[r2SCAN] orthorhombic Ca3Au2Si2 (Imm2, no. 44): E_f = -0.68 eV atom⁻¹
[VASP (PBEsol with hybrid band edges)] ZnTe doped to 10^16.9 cm⁻³ with arsenic and grown at 700 °C with the anion chemical potential a fraction 0.5 of the way from the anion-poor to the anion-rich limit (remark: in holes, at the solubility limit): log10 of the doping limit in cm⁻³ = 18.28
[r2SCAN+U ΔSCF estimate, scaled to measurement] rhombohedral K2SiH3Br (R3m, no. 160): est. lowest Eu(II) 4f-to-5d transition energy in absorption = 2.62 eV
[r2SCAN] monoclinic ScIn(AsO4)2 (P2_1/c, no. 14): E_f = -2.01 eV atom⁻¹
[r2SCAN] K2La4Ti4O15 (P4/mmm): ρ_calc = 5.02 g/cm³, cohesive energy = 6.51 eV atom⁻¹
[PBEsol] orthorhombic La3Au4Ge4 (Immm, no. 71): V/N = 22.0 Å³/atom
[r2SCAN] La2Rh2Pb (P4/mbm): E_f = -0.77 eV atom⁻¹
[PBEsol] Ag11As (C2/m): V/N = 16.8 Å³/atom
[r2SCAN] orthorhombic BaZnOS (barium zinc oxysulfide) (Cmcm, no. 63): V/N = 19.5 Å³/atom [experiment: volume 19.47 Å³/atom (240 K, diffraction)]
[our DFT code (PBE)] Os(0001)-supported Os3Pt at 150 °C under a pressure of 100 Pa: lowest swap energy with the first subsurface layer = 1.25 eV, activation barrier for the O + H reaction = 1.62 eV, OH + H activation energy (E_a) = 0.72 eV, log10 of the time to clean the surface in seconds = 5.99
[r2SCAN] monoclinic Cu2Zn2O3 (C2, no. 5): net magnetic moment μ = 0.00 μ_B/atom
[r2SCAN] Zr2AlC (C2/m): V/N = 17.4 Å³/atom